{"compound": "ordered Cs0.25Rb0.5K0.25S", "space_group": "P31m, no. 157", "method": "r2SCAN+rVV10", "volume [Å³ per atom]": 34.2}
{"compound": "La2InGe2", "space_group": "P4/mbm, no. 127", "method": "DFT-r2SCAN", "volume [Å³ per atom]": 26.4}
{"compound": "Li5Te2Br", "space_group": "R3m, no. 160", "method": "HSEsol", "volume [Å³ per atom]": 23.1}
{"compound": "HgCdO2", "space_group": "C2/m", "method": "r2SCAN+rVV10", "volume [Å³ per atom]": 15.0, "measured": "volume 15.04 Å³/atom (diffraction)"}
{"compound": "Ag2Cu7O8", "space_group": "Cmm2, no. 35", "method": "DFT-r2SCAN", "volume [Å³ per atom]": 11.4}
{"compound": "cubic K2MnF6", "method": "DFT-r2SCAN", "volume [Å³ per atom]": 14.9}
{"compound": "LiCoGe", "space_group": "P-3m1, no. 164", "method": "DFT-r2SCAN", "volume [Å³ per atom]": 12.0}
{"compound": "ZrO2", "space_group": "P-3m1, no. 164", "method": "HSE06+D3", "volume [Å³ per atom]": 13.6, "measured": "ZrO2 (P21/c): volume 11.70 Å³/atom (diffraction)"}
{"compound": "LiNdMg4Pt3", "space_group": "Amm2, no. 38", "method": "DFT-PBEsol", "volume [Å³ per atom]": 18.8}
{"compound": "Ba2CuPdO4", "space_group": "P-1, no. 2", "method": "DFT-r2SCAN", "volume [Å³ per atom]": 16.9}
{"compound": "RbSrAs", "space_group": "P4/nmm", "method": "DFT-r2SCAN", "volume [Å³ per atom]": 39.7}
{"compound": "La4O4SeS", "space_group": "C2/c, no. 15", "method": "DFT-PBE", "volume [Å³ per atom]": 20.4}